Calculated properties

compound	symmetry	method	result	observed
HfTe<sub>4</sub>Tl<sub>4</sub>	R-3	r²SCAN+rVV10	⟨V<sub>Bader</sub>⟩(Tl) 30.0 Å3; ⟨V<sub>Bader</sub>⟩(Hf) 15.3 Å3; ⟨V<sub>Bader</sub>⟩(Te) 39.4 Å3	-
RhSnS4	C2/m	r²SCAN+rVV10	calculated band gap 0.00 eV	-
C<sub>7</sub>MoSc<sub>12</sub>	R-3	r2SCAN	cell volume per atom 16.2 Å³ per atom	-
CaHAsO<sub>4</sub>·H<sub>2</sub>O	Pbcn	r²SCAN+rVV10	hole DOS mass m<sub>dh</sub> 15 mₑ; effective density of states in the valence band at 300 K 1.5e+21 cm⁻³; energy separation between the two highest valence bands 0.00 eV	-
hexagonal Na3Bi	P63/mmc	HSE06	calculated band gap 0.25 eV	Na3Bi (P63/mmc): band gap 0.3 eV (film, 2 layers, 5 K, scanning tunnelling spectroscopy)
MoO<sub>12</sub>P<sub>3</sub>Ti	R3c	r²SCAN+U	Néel temperature T<sub>N</sub> 0.61 K; mean-field transition temperature T<sub>MF</sub> 0.80 K; Weiss temperature -0.58 K; bandwidth of spin-wave excitations 0.47 meV; highest magnon speed 0.25 km/s; lowest magnon velocity 0.21 km/s	-
AuSb<sub>2</sub>Sc<sub>5</sub>	Pbam	r2SCAN	electronic density of states N(E<sub>F</sub>) with SO coupling 0.70 per eV per atom	-
Sc2GaF9	P-3m1	HSE06	calculated smallest direct gap 9.11 eV; calculated E<sub>g</sub> (with SOC) 9.07 eV	-